Simulation summary

At the DFT-PBEsol level, 2H-carborundum (at 4 GPa) shows a calculated band gap of 2.1 eV. Experiment gives SiC (2H, P63mc) at ambient pressure a band gap of 3.2 eV.
At the DFT-PBE level, ZnO (space group F-43m) shows a hole effective mass mh* harmonically averaged over directions of 0.379 m_e. Experimentally, ZnO (P63mc) has a hole mass of 0.59 m_e (overall value).
At the DFT-PBEsol level, PtAg (space group P4/mmm) (same cell size and shape as PtZn) shows a ρλ along the c-axis of 8.125 10⁻¹⁶ Ω m².
According to PET-OMAD-S (machine-learned potential), α-GeTe (space group R3m) (+1% biaxial strain in the (0001) plane) has an energy difference ΔE with respect to the unstrained lattice of 1.198 meV atom⁻¹ and a mean in-plane stress σ∥ (positive = tensile) of 0.721 GPa.
According to PET-OMat-S (machine-learned potential), rock-salt NaCl (space group Fm-3m) (+1.6% uniaxial strain along [110]) has a cell volume per atom of 23 Å³ per atom. Experimentally, unstrained NaCl (Fm-3m) has a volume of 22.42 Å³/atom (295 K, diffraction).
At the DFT-PBEsol level, tetragonal rutile tin(IV) oxide (at 6 GPa) shows a calculated direct gap Eg,dir of 1.186 eV. In experiments on SnO2 (P42/mnm), the band gap is 3.6 eV (n-type).
According to rigid-ion Morse (force field), MgZnO2 (space group R3m) has a wavenumber of the lowest-lying optical phonon at the Brillouin zone centre (negative if imaginary) of 112.0 cm⁻¹.
According to SCAN, K4BeP2 (space group R-3m) (remark: doubtful: it includes the strain energy of another functional's geometry) has a ΔEf of -0.5 eV per atom.
At the rigid-ion Morse (force field) level, cuprite (dicopper oxide) (-1.5% equibiaxial strain in (001)) shows an energy difference ΔE with respect to the unstrained lattice of -0.440 meV atom⁻¹ and a mean in-plane stress σ∥ (positive = tensile) of 0.346 GPa.
At the DFT-PBE level, KAgBr2 (space group P4/mmm) shows a calculated band gap of 1.2 eV.
At the PBE+D3(BJ) level, BaAlGeH (space group P3m1) (at 4 GPa) (remark: without LO-TO splitting) shows a highest Γ-point phonon frequency of 1286 cm⁻¹. Experimentally, BaAlGeH (P3m1) at ambient pressure has a highest zone-centre phonon of 1250 cm⁻¹ (powder, infrared and inelastic neutron scattering).
According to PET-MAD-S 1.6+D3(BJ) (machine-learned potential), Li2O (dilithium oxide) (space group Fm-3m) has a cell volume per atom of 8 Å³ per atom. As measured, it has a volume of 8.18 Å³/atom (diffraction).
According to DFT (LDA), B1 magnesium selenide has a calculated band gap of 1.7 eV. When MgSe (zinc blende, F-43m) is measured, the band gap is 4.05 eV (300 K).
At the DFT-PBE level, c-boron monophosphide shows an electron effective mass of 0.31 m_e. Measurements on BP (F-43m) find an electron mass of 0.67 m_e (zincblende, 300 K).
According to GLLB-SC, rock-salt barium monosulfide (space group Fm-3m) (-2% equibiaxial strain in (001)) (remark: doubtful) has an electron effective mass of 0.45 m_e.
At the DFT-PBEsol level, GaAlN2 (space group P4/nmm) (same cell size and shape as ScAlN2) shows a hole effective mass mh* harmonically averaged over directions of 0.721 m_e.
At the PBE0 level, MgBe2N2 (space group P-3m1) (under uniaxial strain of -0.5% in the [0001] direction) shows a calculated direct gap Eg,dir of 7.286 eV.
At the DFT-PBEsol level, rock-salt barium monotelluride (space group Fm-3m) (+2% equibiaxial strain in (110)) shows a ρ of 5.116 g/cm^3, an average distance from each atom to its closest neighbor of 3.484 Å, a minimum distance from Te to its nearest neighbors of 3.484 Å, a largest Te–ligand distance in the first coordination shell of 3.544 Å and a strain perpendicular to the (110) plane of -1.482 %. Measurements on unstrained BaTe (Fm-3m) find a density of 5.13 g/cm³ (298 K).
At the PET-OMat-S (machine-learned potential) level, IrPtAg2 (space group P4/mmm) shows an incompressibility of 163 GPa.
According to DFT-r2SCAN, Mg2La (space group Fd-3m) has an electron-phonon coupling constant λ of 0.542 and an electronic MFP λe (T = 300 K) of 3.817 nm.
According to GFN1-xTB (tight binding), wurtzite gallium mononitride (-2.25% equibiaxial strain in (0001)) has an energy difference ΔE with respect to the unstrained lattice of 9.207 meV atom⁻¹ and a mean in-plane stress σ∥ (positive = tensile) of -5.228 GPa.
According to DFT-PBE, TiCd (space group P4/nmm) has an average DOS within approximately ±0.2 eV of the Fermi level of 0.622 states/eV per atom.
According to MACE-MPA-0 (machine-learned potential), SrCd4 (space group I4/mmm) has a Voigt–Reuss–Hill shear modulus of 8.57 GPa, a Hill-averaged Young's modulus of 23.51 GPa, an elastic tensor component C11 of 31.82 GPa, an elastic tensor component C12 of 27.48 GPa, an elastic tensor component C13 of 28.61 GPa and an elastic tensor component C33 of 52.04 GPa.
According to DFT-PBEsol, WMoGeSi (space group P3m1) has a cell volume per atom of 15 Å³ per atom.